First-principles data

When orthorhombic ordered In0.5Ga0.5P0.5Sb0.5 [Pmm2, orthorhombic] (+2.4% biaxial strain in the (100) plane, other dimensions held) is calculated with GGA-PBE, the mean nearest-neighbor separation is 2.599 angstrom, the min. Sb–1NN distance is 2.711 angstrom and the longest center-to-vertex distance in the Sb coordination polyhedron is 2.838 angstrom.

When beta-dipotassium carbonate (+1.5% uniaxial strain along [010]) is calculated with GGA-PBE, the E_strained − E_unstrained is 0.638 meV per atom and the σ (uniaxial, tension positive) is 0.730 GPa.

We ran GGA-PBE on tetragonal MnPdNi6 [P4/mmm, tetragonal] and found that its net spin moment is 0.84 Bohr magnetons per atom.

When hexagonal In2ZrN2S2 [P-6m2, hexagonal] is calculated with GGA-PBEsol, the calculated energy band gap is 0.00 eV.

We ran GGA-PBE on Ta6Mo [C2/m] (+3% uniaxial strain along [010]) and found that its electronic DOS in a window of about ±0.2 eV centered on the Fermi energy is 1.102 states/eV per atom.

When hexagonal ordered Ta0.5Nb0.5P [P-6m2, hexagonal] is calculated with PET-OMAD-S (machine-learned potential), the Voigt–Reuss–Hill shear modulus is 52.11 GPa, the isotropic Young's modulus in the Voigt–Reuss–Hill (VRH) scheme is 142.3 GPa, the stiffness matrix element C11 is 217.3 GPa, the stiffness matrix element C12 is 129.9 GPa, the stiffness matrix element C13 is 171.5 GPa and the stiffness matrix element C33 is 238.0 GPa.

When orthorhombic YAlO3 (yttrium orthoaluminate) [Imma, orthorhombic] (-1% biaxial strain in the (001) plane) is calculated with GGA-PBEsol, the longest center-to-vertex distance in the Al coordination polyhedron is 1.896 angstrom and the lattice strain Δd/d_0 of the (001) planes is 0.564 %.

Experiment gives Cu2O (Pn-3m) a Poisson's ratio of 0.454 (single crystal, ultrasonic), a longitudinal speed of sound of 4.5 km/s (single crystal) and a Debye temperature of 181 K (from elastic constants). When cuprite (copper(I) oxide) is calculated with r²SCAN, the VRH Poisson's ratio is 0.467, the polycrystalline longitudinal sound velocity is 4.790 km s⁻¹, the transverse sound velocity v_t of the polycrystalline aggregate is 1.185 km s⁻¹ and the Debye temperature Θ_D from the average sound velocity is 172.0 K.

We ran r2SCAN+D3(BJ) on trigonal InGa2Al3P6 [P31m, trigonal] (remark: without LO-TO splitting) and found that its ω_max(Γ) is 433 cm-1.

When rhombohedral ordered In0.8Ga0.2P0.6Sb0.4 [R3m, rhombohedral] is calculated with LAK, the calculated energy band gap is 0.00 eV.

When Zr4TiN5 [R-3m] is calculated with GGA-PBEsol, the V/N is 11.3 Å^3/atom.

When monoclinic NbW3S7Se [Pm, monoclinic] is calculated with vdW-DF2 (remark: doubtful), the electronic DOS in a window of about ±0.4 eV centered on the Fermi energy is 0.236 states/eV per atom.

We ran PET-OMat-S (machine-learned potential) on L10 PdPt and found that its min. optical phonon freq. at Γ (imag. as negative) is 137.9 cm-1.

We ran GGA-PBEsol on rhombohedral ZrNiSi4 [R-3m, rhombohedral] and found that its ρ_calc is 4.705 g/cm³, its mean nearest-neighbor separation is 2.373 angstrom, its cell length a is 3.676 angstrom, its c is 23.73 angstrom and its Zr-site bond length averaged over the 8 nearest neighbours is 2.762 angstrom.

When tetragonal NaLaTi2O6 (sodium lanthanum titanate) [P4/mmm, tetragonal] is calculated with PW91, the V/N is 12.0 Å^3/atom.

When monoclinic ZrSnS4 [C2/m, monoclinic] (on the lattice of TiSnS4) is calculated with GGA-PBE, the electronic DOS in a window of about ±0.2 eV centered on the Fermi energy is 0.108 states/eV per atom.

In the lab, unstrained Sb2SeTe2 (R-3m) shows a volume of 30.32 Å³/atom (302 K, diffraction). When tetradymite-type Sb2SeTe2 [R-3m] (+3% uniaxial strain along [11-20]) is calculated with PBE+D3(BJ), the V/N is 30.0 Å^3/atom.

When rhombohedral Ti5Al2C3 [R-3m, rhombohedral] (-1% uniaxial strain along [1-100]) is calculated with GGA-PBEsol, the average transverse strain is 0.194 %.

When orthorhombic CsAuSe [Cmcm, orthorhombic] (+2.25% biaxial strain in the (001) plane) is calculated with GGA-PBEsol, the directionally averaged hole effective mass (harmonic mean) is 0.796 m_0, the E_strained − E_unstrained is 2.560 meV per atom and the average in-plane stress (σ_xx + σ_yy)/2 (tensile > 0) is 0.504 GPa.

We ran GGA-PBEsol on tetragonal CaCuHfO4 [I4mm, tetragonal] and found that its formation energy is -2.45 eV atom⁻¹.

We ran GGA-PBE on rhombohedral HfSiC2 [R3m, rhombohedral] and found that its V/N is 13.3 Å^3/atom.

In experiments on Mg0.5Zn0.5O (alloy, P63mc), the band gap is 4.5 eV (film). When orthorhombic ordered Mg0.5Zn0.5O [Pmn21, orthorhombic] (-3% uniaxial strain along [010]) is calculated with GW (G0W0@PBE), the calculated direct band gap is 3.503 eV.

We ran r2SCAN+rVV10 on hexagonal ThV2H2 [P6/mmm, hexagonal] (on the lattice of ThCu2H2) and found that its calculated energy band gap is 0.00 eV.

When rhombohedral RuCoSi4 [R-3m, rhombohedral] (at 2.5 GPa) is calculated with PET-OMAD-S (machine-learned potential), the V/N is 13.4 Å^3/atom.